DFT results

GGA-PBE run on PbBe3O4 [No. 190] finished: min. optical phonon freq. at Γ (imag. as negative) = 24.49 cm-1
MACE-MPA-0 (machine-learned potential) run on GaSe (gallium(II) selenide), atomically thin sheet, +3% uniaxial strain in its plane, at right angles to a shortest lattice vector finished: strain energy Es = 5.483 meV/atom, uniaxial stress (tension positive) = 1.833 N/m
LDA+U run on 2H-BaMnO3 [P63/mmc] (remark: doubtful: it includes the strain energy of another functional's geometry) finished: structural energy difference relative to the P63mc form = 0.57 meV/atom
PBE+D3(BJ) run on 6H-zinc sulphide, started as P63mc (form 1) (remark: doubtful: it includes the strain energy of another functional's geometry) finished: formation energy from the elements = -0.88 eV per atom; vs experiment: ZnS (F-43m): formation enthalpy = -206.1 kJ/mol
GGA-PBEsol run on YInN2 [No. 129], +1.5% biaxial strain in the (001) plane finished: strain energy Es = 4.831 meV/atom, average in-plane stress (σxx + σyy)/2 (tensile > 0) = 3.877 GPa
r²SCAN run on CuPt [P4/mmm], +0.75% shear strain between [100] and [001] finished: average nearest-neighbor distance ⟨dNN⟩ = 2.569 Å, shortest Pt nearest-neighbour distance = 2.624 Å, first-shell Pt bond distance (max.) = 2.828 Å
SevenNet-0 (machine-learned potential) run on FeCuZn4 [No. 191] finished: formation energy from the elements = 0.03 eV per atom
GGA-PBEsol run on Fe2PCl, atomically thin sheet, +1% uniaxial strain along a shortest lattice vector (remark: doubtful: the cells may differ in a second way, such as a distortion that only some of them made, so their differences needn't come from the stated change) finished: net magnetic moment μ = 1.09 Bohr magnetons per atom
r²SCAN run on NaTiAs [P4/nmm] finished: min. optical phonon freq. at Γ (imag. as negative) = 123.7 cm-1
PET-OMat-S (machine-learned potential) run on Ba2FeSnO6 [No. 47] (remark: doubtful) finished: ΘD (elastic) = 478.8 K
GGA-PBE run on TiW2Ta2 [No. 8], -3.6% uniaxial strain along [001] finished: average volume per atom = 16.8 Å^3/atom
r2SCAN+D3(BJ)-ATM run on InGa3TeSe3 [P3m1] finished: reciprocal of the direction-averaged inverse hole effective mass = 0.267 mₑ, G_VRH = 16.53 GPa, Hill-averaged Young's modulus = 41.12 GPa, second-order elastic constant C11 = 85.22 GPa, second-order elastic constant C12 = 23.44 GPa
GGA-PBEsol run on PbBeS2 [R-3m] finished: DOS within ~0.2 eV of EF = 0.090 states/eV per atom
GGA-PBE run on Ni2InSb [Pmma], -1% uniaxial strain along [001] finished: DOS within ~0.2 eV of EF = 0.472 states/eV per atom, strain energy Es = 0.528 meV/atom, σ (uniaxial, tension positive) = -1.020 GPa
PBE+D3 run on Mg2SiO4 (magnesium orthosilicate) [No. 164] (remark: doubtful: it includes the strain energy of another functional's geometry) finished: formation energy from the elements = -2.84 eV per atom; vs experiment: Mg2SiO4 (olivine, Pnma): formation enthalpy = -2170.4 kJ/mol (298.15 K)
r²SCAN run on zinc-blende gallium(III) nitride [No. 216], +3% biaxial strain in the (110) plane finished: average volume per atom = 11.9 Å^3/atom; vs experiment: unstrained GaN (P63mc): volume = 11.52 Å³/atom (diffraction)
SevenNet-l3i5 (machine-learned potential) run on YScTi2O7 [No. 5], -2% uniaxial strain along [100] finished: average volume per atom = 14.2 Å^3/atom
GGA-PBEsol run on ordered Hf0.75Zr0.25O2 [No. 10] finished: formation energy from the elements = -3.60 eV per atom
DFT-LDA run on CoNi3 [No. 139] finished: DOS within ~0.2 eV of EF = 1.308 states/eV per atom, mean magnitude of the group velocity on the Fermi surface = 2.506 10⁵ m/s, spin polarization P close to the Fermi level = -73.35 %, largest on-site spin moment = 1.621 Bohr magnetons; vs experiment: CoNi3 (Fm-3m): ordered moment = 1.9 μB (for Co, neutron diffraction)
HSE06@PBE run on GaAl2P3 [I-4m2] finished: calculated minimum direct energy gap = 2.593 eV
DFT-LDA run on YGaN2 [P3m1] (remark: doubtful) finished: reciprocal of the direction-averaged inverse hole effective mass = 8.767 mₑ
GGA-PBE run on CoNiSi4 [R-3m], -2.4% biaxial strain in the (11-20) plane finished: average volume per atom = 12.6 Å^3/atom
GGA-PBEsol run on Hf4Sn2SiGeO16 [No. 115], -3% uniaxial strain along [100], other dimensions held (remark: doubtful: the cells may differ in a second way, such as a distortion that only some of them made, so their differences needn't come from the stated change) finished: calculated E_gap = 3.01 eV
HSE06@PBE run on ordered Sn0.2Si0.8C [No. 44], +0.5% biaxial strain in the (001) plane finished: calculated minimum direct energy gap = 1.835 eV